Compound  Space group  Case  Method  Remark  Result  measured
elpasolite Cs2KInF6  Fm-3m  -  mBJ  doubtful: the k-points may have missed a band edge, or a crossing of bands  hole eff. mass (directional harmonic avg.) 4.111 m_0  -
Ge2C  P-3m1  -  DFT-PBE  -  electronic density of states near the Fermi level (within about 0.2 eV) 0.248 states/eV per atom  -
alpha-trisilicon tetranitride  P31c  -  GFN1-xTB (tight binding)  -  conduction-band effective mass 0.85 m_0  Si3N4 (amorphous): electron mass 0.5 m_e (film, approximate value)
ZrTiSe4  P2/m  -2.4% biaxial strain in the (100) plane  PBE+D3(BJ)  -  atomic volume 22 A^3/atom  unstrained ZrTiSe4 (P2/m): volume 23.13 Å³/atom (diffraction)
SnHfSr2O6  C2/m  at 4 gigapascals  DFT-PBEsol  -  calculated smallest direct gap 4.399 eV  -
V2Nb2TaN5  R3m  at 4 gigapascals  MACE-MPA-0 (machine-learned potential)  -  atomic volume 10 A^3/atom  -
Nb2TaTiN4  P3m1  biaxially strained by -1.5% in the (0001) plane  DFT-r2SCAN  -  out-of-plane strain normal to (0001) 0.707 %  -
Pb2SSe  R3m  -  DFT-HSE06  -  calculated smallest direct gap 1.642 eV  PbS0.5Se0.5 (alloy, Fm-3m): band gap 0.33 eV (300 K)
SnZrO4  P-3m1  biaxially strained by +1.5% in the (0001) plane  DFT-PBE  -  calculated smallest direct gap 2.038 eV  -
Heusler SnNi2V  -  -  DFT-PBEsol  -  atomic volume 13 A^3/atom  volume 13.74 Å³/atom (diffraction)
ZnLi4GeO4  C2/m  -  MACE-MPA-0 (machine-learned potential)  without LO-TO splitting  top zone-centre optical mode 723 cm⁻¹  -
FeLuCsO3  Imm2  -  DFT (LDA)  -  electronic density of states near the Fermi level (within about 0.2 eV) 0.605 states/eV per atom; spin polarisation in the vicinity of the Fermi level -77.73 %; largest atomic spin magnetic moment 2.410 μ_B  -
RuTiCN  R3m  -  DFT (LDA)  -  atomic volume 10 A^3/atom  -
LiNa3S4  P-3m1  biaxially strained by -2.4% in the (0001) plane  DFT (LDA)  -  atomic volume 18 A^3/atom  -
dinickel germanide  P6_3/mmc  -  DFT-PBEsol  -  theoretical density 9.201 g/cm3; average nearest-neighbour interatomic distance 2.365 Å; lattice parameter a 3.974 Å; c 5.014 Å; ⟨dNN⟩ (Ge site, 11-fold coordination) 2.508 Å  a = 3.934, c = 5.056 Å (B8_1)
NbV  Pm-3m  -  rSCAN  -  electronic density of states near the Fermi level (within about 0.2 eV) 1.255 states/eV per atom; ⟨vF⟩ 4.611 10⁵ m/s; spin polarisation in the vicinity of the Fermi level -43.49 %  -
MnNi3F8  P2/m  -0.8% biaxial strain in the (001) plane  PET-OMat-S (machine-learned potential)  -  E_strained − E_unstrained 0.601 meV per atom; mean in-plane stress (negative in compression) -0.937 GPa  -
VTa3O10  Pm  at 5 gigapascals  DFT-r2SCAN  -  lattice parameter a 3.854 Å; b lattice parameter 3.761 Å; c 12.65 Å; theoretical density 6.828 g/cm3; average nearest-neighbour interatomic distance 1.850 Å; distance from vanadium to the closest atom in its first coordination shell 1.605 Å  -
NiMoSi  F-43m  with the lattice vectors of NbNiSi  DFT-PBEsol  -  Debye temperature from elastic constants 344.3 K  -
ZrHfCo4Si4  C2/m  -2.4% (001) biaxial strain, out-of-plane dimension fixed  DFT-PBEsol  -  average nearest-neighbour interatomic distance 2.309 Å; distance from hafnium to the closest atom in its first coordination shell 2.807 Å; longest Hf–X distance (X = first-shell neighbor) 3.018 Å  -
GaAsP2Se6  P2_1  -  PET-OMat-S (machine-learned potential)  -  min. optical phonon freq. at Γ (imag. as negative) 22.38 cm⁻¹  -
Mg4S2SeTe  Imma  Imma ordered phase, 62% dissimilar pairs  PET-OMat-S (machine-learned potential)  -  atomic volume 21 A^3/atom  -
AgRbO  I4/mmm  I-4 before relaxation  DFT-r2SCAN  -  atomic volume 24 A^3/atom  volume 23.74 Å³/atom (diffraction)
CoMnC2O6  R-3  -  PET-OMat-S (machine-learned potential)  not the ground state  min. optical phonon freq. at Γ (imag. as negative) 171.0 cm⁻¹  -